DFT results

| compound | space group | case | theory | remark | volume [Å³/atom] | observed |
|---|---|---|---|---|---|---|
| Ba3GaO | Pm-3m | - | r2SCAN meta-GGA | - | 32.0 | - |
| LiO | P4₂/mnm, #136 | - | r2SCAN meta-GGA | - | 9.5 | LiO (P63/mmc): volume 8.37 Å³/atom (diffraction) |
| B₅N₂P₂As | I-4m2, #119 | -1% [001] uniaxial strain | DFT (PBEsol) | - | 9.5 | - |
| H3OCl | R3m | - | SCAN+rVV10 | doubtful: it relaxed to a cell whose proportions differ from the given one's by over 8% | 10.5 | - |
| NbW3S8 | R-3m | - | r2SCAN+D3(BJ) | - | 18.4 | - |
| AlGaInP₃ | C222₁, #20 | - | PET-OMAD-S+D3(BJ) (machine-learned potential) | - | 21.2 | - |
| TaMoS3Te | P3m1 | +2% biaxial strain in the (0001) plane | rVV10 | - | 21.7 | - |
| AlPbP | P3m1 | - | PET-OMat-S (machine-learned potential) | - | 26.3 | - |
| Ga₃CdLi₂Sc₆ | Immm, #71 | - | r2SCAN meta-GGA | - | 19.5 | - |
| Ti₃Nb₃Ge₂Si | P-62m, #189 | - | r2SCAN meta-GGA | - | 16.2 | - |
| delafossite CuInO2 | R-3m | +1.5% uniaxial strain along [11-20] | AM05 | - | 13.8 | unstrained CuInO2 (R-3m): volume 13.60 Å³/atom (diffraction) |
| Mg4NiRh | Cmmm | -3% biaxial strain in the (010) plane | r2SCAN meta-GGA | - | 16.1 | - |
| Ag₃SiF₇ | Cm, #8 | (100) in-plane biaxial strain of +3% | DFT (PBEsol) | - | 14.1 | - |
| TiAu2Zn | Fm-3m | - | r2SCAN-L | - | 16.5 | - |
| ordered Mg₀.₅Cd₀.₅Se₀.₇₅S₀.₂₅ | P1, #1 | - | PET-MAD-S 1.6 (machine-learned potential) | - | 26.0 | - |
| ordered Sr₀.₅Ca₀.₅Al₀.₅Ga₀.₅ | F-43m, #216 | - | DFT-LDA | - | 25.5 | - |